First-principles data

Crystal	Space group	Case	experimental value	Functional	Result
Dy3Co6Sn5	Immm, No. 71	-	-	PBE	atomic volume 18.4 Å³ per atom
SnC2O6	C222	-	-	SevenNet-0 (machine-learned potential)	E_f -0.99 eV atom⁻¹
MnNiP	P-62m, No. 189	biaxially strained by -3.6% in the (0001) plane, cell otherwise fixed	-	LDA	magnetization M 0.00 μB/atom
NaReO4	I41/a	-	-	SevenNet-l3i5 (machine-learned potential)	compression modulus 24 GPa
BaFe2Te3	Cmcm, No. 63	-	-	PET-OMat-S (machine-learned potential)	atomic volume 29.7 Å³ per atom
TaNbAsP	Imm2, No. 44	under biaxial strain of +2% in the (001) plane	-	PBE	a 3.459 Å; b 3.484 Å; unit cell dimension c 11.40 Å; density 9.181 g/cc; ⟨dNN⟩ 2.583 Å; smallest first-neighbour distance of arsenic 2.634 Å
NaCl	-	-	volume = 21.99 Å³/atom (293 K, diffraction)	RPBE	atomic volume 24.9 Å³ per atom
Ca4P2O	I4/mmm	+1.5% biaxial strain in the (110) plane	-	LDA	electron effective mass 0.27 m₀
TiZrSi2O8	I-4m2, No. 119	at the lattice parameters of HfZrSi2O8	-	PBEsol	calculated band gap 2.40 eV
Mn2CoNi	P4/mmm, No. 123	-	-	PBEsol	atomic volume 11.5 Å³ per atom
CdHgZnS3	P3m1, No. 156	biaxially strained by +2% in the (0001) plane, cell otherwise fixed	-	PBE+D3(BJ)	strain energy Es 7.355 meV per atom; mean in-plane stress (negative in compression) 2.510 GPa
Mg2SnBr6	-	sheet	-	HSE03	calculated lowest direct band-gap energy E_dir 3.829 eV
1T-TaSe2	-	under biaxial strain of +2% in the (0001) plane	-	r²SCAN+rVV10	mean density of states in a window of roughly ±0.2 eV centred on EF 0.586 states/eV per atom; avg. Fermi velocity vF 4.744 10⁵ m/s; strain energy Es 8.760 meV per atom; mean in-plane stress (negative in compression) 3.048 GPa
PtSSe	-	sheet, +2% biaxial strain in its plane	-	LDA	IP 6.04 eV
ordered In0.25Sc0.75N	Pmm2, No. 25	under biaxial strain of +1% in the (001) plane	-	HSE06	calculated band gap 2.41 eV
ordered AlP0.5As0.5	R3m, No. 160	under biaxial strain of +2.4% in the (0001) plane	-	PBE	strain perpendicular to the (0001) plane -1.139 %